DFT results

Q: What does DFT-PBEsol give for monoclinic Ni4HfSrSi4 [C2/m] (-1.5% biaxial strain in the (010) plane)?
A: The V/N is 14 Å^3/atom.

Task: estimate the DFT-r2SCAN result for tetragonal ZrSiSe4 [P-4m2] (at 0.5 GPa).
Answer: V/N 23 Å^3/atom

Q: What does PET-OMAD-S (machine-learned potential) give for orthorhombic WNbCN [Pmma] (-1.5% biaxial strain in the (001) plane)?
A: The V/N is 10 Å^3/atom.

Q: What does DFT-PBE give for trigonal Ga2AlN3 [P-3m1]?
A: The V/N is 9 Å^3/atom.

Q: What does SevenNet-l3i5 (machine-learned potential) give for orthorhombic Ti2PbBaO6 [Amm2]?
A: The V/N is 13 Å^3/atom.

Q: What does PBE+D3(BJ) give for trigonal Zn2SrSb2 [P-3m1]?
A: The V/N is 27 Å^3/atom.
Experiment gives it a volume of 27.06 Å³/atom (diffraction).

Task: estimate the PBE+U result for monoclinic BiCo4Li3O8 [C2/m].
Answer: V/N 10 Å^3/atom

Task: estimate the LDA+U result for L12 In3Sc.
Answer: V/N 21 Å^3/atom
In experiments on it, the volume is 22.18 Å³/atom (diffraction).

Q: What does DFT-PBEsol give for Ge2ZrSnO6 [Amm2]?
A: The V/N is 14 Å^3/atom.

Task: estimate the optB86b-vdW result for NbWSe4 [P-6m2].
Answer: V/N 21 Å^3/atom

Q: What does DFT-PBE give for monoclinic MoLiP2O8 [P21/c] (-1.5% uniaxial strain along [100])?
A: The V/N is 12 Å^3/atom.

Q: What does DFT-r2SCAN give for Sc4Mn7Al [P-3m1]?
A: The V/N is 14 Å^3/atom.

Q: What does rSCAN give for trigonal ordered InAs0.5P0.5 [P3m1]?
A: The V/N is 27 Å^3/atom.

Q: What does WC give for tetragonal MoOS [P4/nmm]?
A: The V/N is 14 Å^3/atom.

Q: What does MACE-MPA-0 (machine-learned potential) give for orthorhombic SnZnCdO4 [Imma] (-3% uniaxial strain along [100])?
A: The V/N is 13 Å^3/atom.

Task: estimate the DFT-PBEsol result for tetragonal TiHf2C2O [I4/mmm].
Answer: V/N 11 Å^3/atom